Simulation summary

Q: What does LAK give for SiSn (F-43m, cubic)?
A: The V/N is 28.4 A^3/atom.

Measurements on HfO2 (Fm-3m) find a volume of 11.15 Å³/atom (diffraction).
Q: What does LDA give for fluorite hafnium oxide?
A: The V/N is 10.3 A^3/atom.

In the lab, CsPbBr1.5Cl1.5 (alloy, Pnma) shows a band gap of 2.6 eV (diffuse reflectance).
Task: estimate the PBEsol result for Cs2Pb2Cl3Br3 (Pmmm).
Answer: calculated energy gap 1.50 eV

Task: estimate the SCAN result for PtLiSi (F-43m, cubic).
Answer: DOS within ~0.2 eV of E_F 0.420 states/eV per atom and mean Fermi velocity ⟨v_F⟩ 8.617 10⁵ m/s

Q: What does PBEsol give for RuCoNiSi6 (P3m1, trigonal) (+0.5% biaxial strain parallel to (10-10))?
A: The V/N is 13.4 A^3/atom.

Task: estimate the PBE result for GeSi5N8 (I-4).
Answer: E_f -0.79 eV atom⁻¹

Q: What does LDA give for PdNiGeSi (Pmc21) (+2.4% uniaxial strain along [100])?
A: The V/N is 13.6 A^3/atom.

Task: estimate the PBEsol result for Li7Mg (P-6m2, hexagonal) (remark: doubtful: the k-mesh, or the interpolation on it, may be too coarse).
Answer: unit-cell parameter c 5.031 Å, density 0.753 g/cm3, average nearest-neighbour interatomic distance 3.029 Å, shortest bond length from Li to its first coordination sphere 3.020 Å and longest Li bond length in the first coordination shell 3.072 Å